First-principles data

Crystal, Space group, Case, observed, Theory, Remark, Result
Mn4FeCoGe2, P-4m2, 2 + 2 superlattice, -, DFT-PBEsol, doubtful, formation enthalpy -0.19 eV/atom
HfTaTe2Se2, Cm, -, -, DFT-HSE06, -, D(E) averaged from about 0.4 eV below to about 0.4 eV above EF 0.358 states/eV per atom
Hf1 Mo2 N4 Ti1 V4, "Pmm2, no. 25", (1+1) SL, -, DFT-PBEsol, -, D(E) averaged from about 0.4 eV below to about 0.4 eV above EF 0.693 states/eV per atom
Ag1 C4 Cu1 N6, "C2/m, no. 12", (1+1) SL, -, r2SCAN+D3(BJ), doubtful: two programs disagree under rev-vdW-DF2, V/N 13.1 Å³ per atom
Br2 Ca1 Pb1 Se2 Tl2, "R3m, no. 160", (1+1) SL, -, r2SCAN+rVV10, -, orientationally averaged effective hole mass (harmonic average) 0.397 m_0
FeCoNi₂ intermetallic, "P4/mmm, no. 123", -, -, AM05, -, D(E) averaged from about 0.4 eV below to about 0.4 eV above EF 0.875 states/eV per atom; spin polarization around the Fermi energy -44.26 %; largest on-site spin moment 2.634 μ_B
Mg₄Ru₂CuAg intermetallic, "P4/mmm, no. 123", (3+3) SL, -, DFT-HSE06, -, D(E) averaged from about 0.4 eV below to about 0.4 eV above EF 0.328 states/eV per atom
Ti₃Ag intermetallic, "Pm-3n, no. 223", -, Ti3Ag (P4/mmm): volume = 17.31 Å³/atom (diffraction), DFT-PBEsol, -, V/N 16.2 Å³ per atom